| formula | space group | case | theory | V/N [A^3/atom] | measured |
|---|---|---|---|---|---|
| CSe2 | #62 | at 8 GPa | r2SCAN+D3(BJ) | 20.1 | - |
| Ag9InSn2 | #187 | - | DFT (PBEsol) | 18.6 | - |
| La5InSe4 | #87 | +2% uniaxial strain along [110] | DFT (PBEsol) | 28.8 | - |
| C10H4Cl2N4Se4 | P21/c | - | rVV10 | 14.5 | - |
| Pd8Ga6SnGe | #146 | +0.5% biaxial strain in the (0001) plane | PET-OMAD-S (machine-learned potential) | 15.1 | - |
| Y2Cu3Al | R-3m | - | DFT (PBEsol) | 17.1 | - |
| CO2-III | Cmce | - | PBEsol+D3 | 13.4 | CO2 (Pa-3): volume = 14.82 Å³/atom (150 K, diffraction) |
| Co2Pt2NiAl | #12 | - | DFT (PBEsol) | 12.5 | - |
| Cu2GeSe3 | Cm | - | DFT (r2SCAN) | 21.8 | Cu2GeSe3 (Cc): volume = 21.48 Å³/atom (293 K, diffraction) |
| C12H12Br4CuN2 | #2 | +0.8% biaxial strain in the (100) plane | r2SCAN+D3(BJ) | 12.1 | unstrained C12H12Br4CuN2 (P-1): volume = 12.62 Å³/atom (120 K, diffraction) |
| Sc2CoAl4Ge2 | I4/mmm | -1.2% biaxial strain in the (100) plane | PET-OMat-S (machine-learned potential) | 16.8 | - |
| Au2AlInO4 | R-3m | - | HISS | 12.7 | - |